First-principles data

BaLiCuSi [R3m] / vdW-DF / electronic density of states near the Fermi level (within about 0.2 eV) 0.352 states/eV per atom / mean Fermi velocity ⟨vF⟩ 4.786 10⁵ m/s
NbAgCo3Ni [R3m], +1.5% biaxial strain in the (0001) plane / r2SCAN / electronic density of states near the Fermi level (within about 0.2 eV) 0.866 states/eV per atom / spin polarization P close to the Fermi level -36.28 % / largest atomic spin magnetic moment 1.688 μ_B / energy difference ΔE with respect to the unstrained lattice 7.153 meV/atom / average in-plane normal stress (+ tensile, − compressive) 5.702 GPa
PtBiTe [#31] / PBEsol / electronic density of states near the Fermi level (within about 0.2 eV) 0.519 states/eV per atom / Hill shear modulus 28.32 GPa / E_VRH 77.41 GPa / Hill-averaged Poisson ratio 0.367 / polycrystalline longitudinal sound velocity 3.436 km s⁻¹ / polycrystalline transverse sound velocity 1.576 km s⁻¹
BaAg5 [F-43m] / r2SCAN / electronic density of states near the Fermi level (within about 0.2 eV) 0.646 states/eV per atom
TiNb2MoN4 [P3m1] / HSEsol / electronic density of states near the Fermi level (within about 0.2 eV) 0.292 states/eV per atom
TiMoGe [#25] / r2SCAN / electronic density of states near the Fermi level (within about 0.2 eV) 0.474 states/eV per atom / bulk resistivity × MFP, directional mean 38.97 10⁻¹⁶ Ω m²
cubic Pt3Al / optB86b-vdW / electronic density of states near the Fermi level (within about 0.2 eV) 0.688 states/eV per atom / mean Fermi velocity ⟨vF⟩ 3.818 10⁵ m/s
TaCo2Al [#225], -1.5% isotropic strain within the (001) plane / r²SCAN+rVV10 / electronic density of states near the Fermi level (within about 0.2 eV) 0.205 states/eV per atom / mean Fermi velocity ⟨vF⟩ 4.826 10⁵ m/s / spin polarization P close to the Fermi level 100 % / largest atomic spin magnetic moment 1.149 μ_B / energy difference ΔE with respect to the unstrained lattice 6.372 meV/atom / average in-plane normal stress (+ tensile, − compressive) -5.322 GPa; vs expt.: unstrained TaCo2Al (Fm-3m): ordered moment 0.75 μB (for Co)
InAl3 [#12] / BEEF-vdW / electronic density of states near the Fermi level (within about 0.2 eV) 0.441 states/eV per atom / mean Fermi velocity ⟨vF⟩ 12.20 10⁵ m/s
Lu4SnC2Bi [#187] / AM05 / electronic density of states near the Fermi level (within about 0.2 eV) 0.350 states/eV per atom
SrNiZnGa [#160], fixed SrAgZnGa cell / revTPSS / electronic density of states near the Fermi level (within about 0.2 eV) 0.603 states/eV per atom / mean Fermi velocity ⟨vF⟩ 4.628 10⁵ m/s
Li3Ga [#225], -1.2% isotropic strain within the (110) plane / PBEsol / electronic density of states near the Fermi level (within about 0.2 eV) 0.388 states/eV per atom / mean Fermi velocity ⟨vF⟩ 8.195 10⁵ m/s / energy difference ΔE with respect to the unstrained lattice 0.948 meV/atom / average in-plane normal stress (+ tensile, − compressive) -0.877 GPa